Compound & Symmetry & Case & Method & Formation enthalpy [eV/atom] & observed \\
\hline
LiRhPdGe & Pnma & - & r2SCAN & -0.6 & - \\
K$_{2}$Sn$_{3}$S$_{6}$ & C2/m & - & r²SCAN+rVV10 & -0.8 & - \\
Mg2Rh4TlSn & R-3m & - & r2SCAN & -0.5 & - \\
GaAl2BC3 & P63cm & - & r2SCAN & 0.0 & - \\
Li$_{2}$PdZn & Fm$\bar{3}$m & - & r2SCAN & -0.3 & - \\
Li2Ba2MoO6 & C2/m & - & r2SCAN & -2.6 & - \\
Bi$_{2}$S$_{3}$ & P$\bar{3}$m1 & - & r²SCAN+rVV10 & -0.4 & Bi2S3 (Pnma): formation enthalpy = -143.1 kJ/mol (298 K, tabulated standard enthalpy of formation) \\
SnF$_{2}$ & P4/nmm & - & r²SCAN+rVV10 & -2.4 & SnF2 (C2/c): formation enthalpy = -648.5 kJ/mol (298.15 K) \\
Li$_{2}$Hf(CN$_{2}$)$_{3}$ & R$\bar{3}$c & - & r2SCAN & -0.7 & - \\
Cs$_{4}$SnSiP$_{4}$ & P$\bar{4}$2m & - & r²SCAN+rVV10 & -0.5 & - \\
rankinite (Ca$_{3}$Si$_{2}$O$_{7}$) & - & - & r2SCAN & -3.3 & formation enthalpy = -3950 kJ/mol (298 K, thermochemical tables) \\
Bi₂IrZr₆ & P6̄2m & - & r2SCAN & -0.6 & - \\
LaPSeS3 & P21/c & - & r²SCAN+rVV10 & -1.2 & - \\
SrMg$_{2}$RuH$_{8}$ & P$\bar{3}$m1 & - & r2SCAN & -0.5 & - \\
A15 Zr$_{3}$Sn & - & - & PBEsol & -0.4 & - \\
Ba$_{2}$BiAlO$_{6}$ & Fm$\bar{3}$m & - & HSE06 & -2.2 & - \\
CsAg$_{3}$S$_{2}$ & C2/m & - & r2SCAN & -0.5 & - \\
YbRh2P2 & I4/mmm & - & r2SCAN & -1.1 & - \\
La$_{2}$Bi$_{3}$Te$_{3}$I$_{9}$ & P31m & - & HSE06+D3 & -1.0 & - \\
RaBeO$_{2}$ & Fd$\bar{3}$m & - & r2SCAN & -2.5 & - \\
SbTeBr & Pnma & - & r²SCAN+rVV10 & -0.4 & - \\
CeRu4P12 & Im-3 & no spin & r2SCAN & -0.8 & - \\
LiRaF$_{3}$ & P4/nmm & - & HSE06 & -3.5 & - \\
PtTe2 & P-3m1 & - & vdW-DF-cx & -0.4 & formation enthalpy = -81 kJ/mol (powder, 298.15 K, calorimetry) \\
BiIrTe & Pmn21 & - & PBEsol & -0.2 & - \\
Ag₂TmAsS₄ & C2 & - & r²SCAN+rVV10 & -0.8 & - \\
RhPb2 & I4/mcm & - & r2SCAN & -0.1 & - \\
WOCl$_{2}$ & C2/m & - & r²SCAN+rVV10 & -1.5 & WOCl2 (phase not stated): formation enthalpy = -648 kJ/mol, or -1.68 eV/atom (298 K) \\
KAgZnAs4 & I-4m2 & - & r²SCAN+rVV10 & -0.1 & - \\
TmOCl & R-3m & - & vdW-DF-cx & -3.3 & formation enthalpy = -990 kJ/mol, or -3.42 eV/atom (powder, average of published experimental values) \\
LiZnIn & P63/mmc & - & r2SCAN & -0.2 & - \\
RbPS$_{2}$F$_{2}$ & C2/c & - & r²SCAN+rVV10 & -1.8 & - \\